{"formula": "BaSrPdZn", "sg": "R3m", "xc": "PET-OMat-S (machine-learned potential)", "volume per atom [Å3/atom]": 36}
{"formula": "CS14", "sg": "R-3m", "case": "at 4.5 GPa", "experiment": "CS14 (R-3m) at ambient pressure: volume = 25.30 Å³/atom (diffraction)", "xc": "vdW-DF-cx", "volume per atom [Å3/atom]": 20}
{"formula": "MgY3N", "sg": "Pm-3m", "xc": "r²SCAN", "mean density of states in a window of roughly ±0.2 eV centred on E_F [states/eV per atom]": 1.003, "shear modulus (VRH average) [GPa]": 51.03, "VRH Young's modulus [GPa]": 125.1, "elastic constant C11 [GPa]": 129.8, "elastic constant C12 [GPa]": 48.91, "elastic constant C44 [GPa]": 59.60}
{"formula": "In2GaAs2Sb", "sg": "P3m1", "case": "-0.8% strain applied along the [0001] axis", "xc": "r²SCAN", "volume per atom [Å3/atom]": 29}
{"formula": "Ru2Rh", "sg": "C2/c", "case": "on the lattice of Ru2Ni", "xc": "r²SCAN", "EPC constant λ": 0.332, "average distance an electron travels between collisions at 300 K [nm]": 9.919}
{"formula": "1T-PtSe2", "sg": "P-3m1", "case": "+0.75% shear strain between [11-20] and [0001]", "xc": "optB88-vdW", "frequency of the lowest Γ-point optical mode (negative values denote imaginary frequencies) [cm⁻¹]": 161.4}
{"formula": "TaSnSSe3", "sg": "P3m1", "case": "+4.5% shear strain between [11-20] and [1-100]", "xc": "r2SCAN+D3(BJ)", "remark": "without LO-TO splitting", "highest-frequency Γ mode without LO–TO splitting [cm⁻¹]": 328}
{"formula": "Mn2FeIn", "sg": "F-43m", "xc": "HSE06", "remark": "not the ground state", "incompressibility [GPa]": 76}
{"formula": "TiWS2Se2", "sg": "P-3m1", "case": "external pressure of 6 GPa", "xc": "rVV10", "volume per atom [Å3/atom]": 18}
{"formula": "ScInAl2N4", "sg": "P-4m2", "xc": "PET-MAD-S 1.6 (machine-learned potential)", "remark": "without LO-TO splitting", "highest-frequency Γ mode without LO–TO splitting [cm⁻¹]": 763}
{"formula": "magnesium telluride (MgTe)", "sg": "Pmmn", "experiment": "MgTe (P63mc): volume = 33.00 Å³/atom (diffraction)", "xc": "PET-OMAD-S (machine-learned potential)", "volume per atom [Å3/atom]": 36}
{"formula": "RbAgSc2S4", "sg": "P-6m2", "xc": "PET-OMAD-S (machine-learned potential)", "remark": "without LO-TO splitting", "highest-frequency Γ mode without LO–TO splitting [cm⁻¹]": 366}